{"compound": "CrZn4", "space_group": "I4/m", "method": "MACE-MPA-0 (machine-learned potential)", "shear modulus (Hill average) [GPa]": 26.08, "Young's modulus (Hill average) [GPa]": 70.23, "elastic constant C11 [GPa]": 103.9, "elastic constant C12 [GPa]": 55.05, "elastic constant C13 [GPa]": 68.13, "elastic constant C33 [GPa]": 95.35}
{"compound": "Sr2Ru3O8", "space_group": "C2/m", "system": "(1 1 0) surface plane, 10.8 Å film", "method": "HISS", "computed band gap [eV]": 2.78}
{"compound": "Tl2VF6", "space_group": "Fm-3m", "system": "neutral Tl-on-vanadium antisite, 36-atom cell", "method": "r2SCAN+rVV10", "spin polarisation near the Fermi level [%]": 99.92, "net spin moment of the cell [μB]": 2, "largest spin moment on one atom [μB]": 0.587}
{"compound": "MoIr2", "space_group": "Pnma", "system": "(1 0 0) surface plane, 7.1 Å film", "method": "HSE06", "computed band gap [eV]": 0.00}
{"compound": "ordered Cd0.625Zn0.375S", "space_group": "P3m1", "system": "neutral Cd vacancy defect (site 4 of 5), 48-atom cell, from the pure elements", "method": "PBEsol", "defect formation energy [eV]": 3.77}
{"compound": "LiUN2", "space_group": "I41/amd", "system": "(0 0 1) surface plane, 8.3 Å film", "method": "PBEsol", "surface energy [J/m2]": 0.99}
{"compound": "2H-TaS2", "space_group": "P63/mmc", "system": "Pb substituting for Ta, 1 in 8", "method": "PET-OMAD-S (machine-learned potential)", "remark": "doubtful: it includes the strain energy of another functional's geometry", "substitution energy [eV]": 5.12}
{"compound": "bct Sn", "space_group": "I4/mmm", "system": "(1 0 1) surface plane, 15.4 Å film", "expt.": "Sn (I41/amd): work function 4.4 eV (W0 in W = W0 + alpha T, extrapolated to 0 K, thermionic emission)", "method": "HSE06", "remark": "doubtful", "work function [eV]": 4.03}
{"compound": "MgSc2Fe", "space_group": "P4/mmm", "method": "HSEsol", "density of states within about 0.2 eV of the Fermi level [states/eV per atom]": 0.164}
{"compound": "VAgAl2", "space_group": "P4/mmm", "system": "(1 1 0) surface plane, 7.8 Å film", "method": "r2SCAN+D3(BJ)-ATM", "density of states within about 0.2 eV of the Fermi level [states/eV per atom]": 0.477}
{"compound": "Y3Pd", "space_group": "Pnma", "method": "LDA", "remark": "doubtful: it includes the strain energy of another functional's geometry", "energy of formation [eV/atom]": -0.47}
{"compound": "K2NiF4-type Ca2SiO4", "space_group": "I4/mmm", "system": "Pd substitutional on Si, 1 in 5", "method": "HSE06", "computed widest gap near the Fermi level [eV]": 3.512, "computed gap between filled and empty levels [eV]": 3.512}
{"compound": "Cs2AgF4", "space_group": "I4/mmm", "system": "(1 0 0) surface plane, 11.1 Å film", "method": "PBEsol", "density of states within about 0.2 eV of the Fermi level [states/eV per atom]": 0.432}
{"compound": "AgAl7", "space_group": "Fm-3m", "system": "Zn substitutional on Al (next to 2 Ag and 10 Al), 1 in 28", "method": "r2SCAN", "lattice constant a [Å]": 8.014, "mean distance from the doped site to its 12 nearest neighbours [Å]": 2.825, "change in volume per atom [%]": -0.209}
{"compound": "Hf3S4Se2", "space_group": "P31m", "method": "rev-vdW-DF2", "remark": "doubtful: it includes the strain energy of another functional's geometry", "energy of formation [eV/atom]": -1.67}
{"compound": "Sr3Cu2Fe2As4", "space_group": "P-3m1", "system": "neutral Cu vacancy, 33-atom cell", "method": "PBEsol", "density of states within about 0.4 eV of the Fermi level [states/eV per atom]": 0.562, "spin polarisation near the Fermi level [%]": -34.77, "net spin moment of the cell [μB]": 13.39, "largest spin moment on one atom [μB]": 2.173}
{"compound": "Sn2Ge3C", "space_group": "Imm2", "system": "(100) surface, 5.8 Å film", "method": "r2SCAN", "work function [eV]": 4.65}
{"compound": "CoNi2Au3Sn6", "space_group": "C2/m", "system": "(1 0 0) surface plane, 12.7 Å film", "method": "HSE03", "computed band gap [eV]": 0.00}
{"compound": "Ta3TiCu3", "space_group": "P-6m2", "method": "r2SCAN", "density [g/cm³]": 12.34, "mean distance to the nearest neighbour [Å]": 2.554, "lattice constant a [Å]": 4.903, "lattice constant c [Å]": 5.051, "mean distance from Ta to its 14 nearest neighbours [Å]": 2.897, "mean distance from Ti to its 14 nearest neighbours [Å]": 2.949}
{"compound": "zircon-type ScVO4", "space_group": "I41/amd", "system": "(1 1 0) surface plane, 7.2 Å film", "expt.": "bulk ScVO4 (I41/amd): optical gap 3.49 eV (77 K, lowest band of the luminescence excitation spectrum)", "method": "PBEsol", "computed smallest direct gap [eV]": 2.467}
{"compound": "Os2AlInO8", "space_group": "P-1", "method": "MACE-MPA-0 (machine-learned potential)", "shear modulus (Hill average) [GPa]": 77.54, "Young's modulus (Hill average) [GPa]": 204.4, "highest zone-centre vibration of the computed cell [cm⁻¹]": 670.2, "energy of mixing from OsAlO4 and OsInO4 in the P21/c structure [meV/atom]": 27.85, "Poisson's ratio (Hill average)": 0.318, "longitudinal speed of sound in a polycrystal [km/s]": 5.993}
{"compound": "Hf5C4N", "space_group": "C2/m", "system": "(1 0 0) surface plane, 9.4 Å film", "method": "BEEF-vdW", "remark": "doubtful: it includes the strain energy of another functional's geometry", "surface energy [J/m2]": 4.13}
{"compound": "Hf4TaSe10", "space_group": "P-3m1", "system": "Cl substitutional on Se (site 1 of 5), 1 in 40", "method": "r2SCAN", "remark": "doubtful: it includes the strain energy of another functional's geometry", "substitution energy [eV]": -0.28}
{"compound": "SrAuZn2Ga", "space_group": "I4mm", "method": "r2SCAN+SOC", "density of states within about 0.4 eV of the Fermi level [states/eV per atom]": 0.433}